DFT results

According to r²SCAN, Al2Sn2O7 in Fd-3m has a V/N of 10.0 Å3/atom.

Measurements on V4O9 (Pnma) find a volume of 11.76 Å³/atom (diffraction). According to r²SCAN, the vanadium oxide V4O9 in Pnma, orthorhombic has a V/N of 11.6 Å3/atom.

Experiment gives Mg3P2 (Pn-3m) a volume of 20.75 Å³/atom (diffraction). At the r²SCAN level, Mg3P2 in Pn-3m shows a V/N of 21.4 Å3/atom.

According to r²SCAN, the dysprosium palladium copper silicide DyPdCuSi2 in I-4m2, tetragonal has a V/N of 16.2 Å3/atom.

At the r²SCAN level, CaY6SbS7 in F-43m shows a V/N of 23.9 Å3/atom.

At the GGA-PBEsol level, CdIn intermetallic in Pm-3m, cubic shows a V/N of 24.0 Å3/atom.

According to r²SCAN, MgTiB4 in Pmmm has a V/N of 8.9 Å3/atom.

According to r²SCAN, YNbRu4Sn2 in P4/mmm has a V/N of 16.8 Å3/atom.

According to r²SCAN, Cs7B12H12 in Pm-3 has a V/N of 26.4 Å3/atom.

At the r²SCAN level, the zirconium titanium niobium oxide Zr3Ti2NbO in Fd-3m, cubic shows a V/N of 17.4 Å3/atom.

At the r²SCAN level, the titanium niobium nitride Ti3NbN4 in P-3m1, trigonal shows a V/N of 9.8 Å3/atom.

According to GGA-PBEsol, ZnGa2Al3 intermetallic in P-3m1, trigonal has a V/N of 16.2 Å3/atom.